Calculated properties

Crystal & Space group & Case & Functional & Remark & Result & experiment \\
\hline
InTe (indium telluride) & R3m, rhombohedral & - & LDA & doubtful: the gap is so narrow that the bands may be crossed or inverted & computed band gap Eg 0.11 eV & InTe (I4/mcm): band gap = 0.22 eV (polycrystal, optical absorption) \\
rocksalt CdS & - & neutral interstitial Cd (Cd_i), S-rich environment, 32 atoms per supercell & PET-OMat-S (machine-learned potential) & - & E_f 2.98 eV & - \\